ordered Sn0.5Ge0.5Sb2Te4 (Cm), (001)-plane biaxial strain: +2.4%; DFT-PBEsol; mean atomic volume: 33.2 Å³/atom
2H-Se2W (P63/mmc); DFT (LDA); mean atomic volume: 19.6 Å³/atom [observed: volume 20.26 Å³/atom (diffraction)]
MoTa (Pm-3m); DFT-PBEsol; mean atomic volume: 16.3 Å³/atom
Ag3Cu2NiSn2 (Pmm2), (010)-plane biaxial strain: -1%; PET-OMat-S (machine-learned potential); mean atomic volume: 16.6 Å³/atom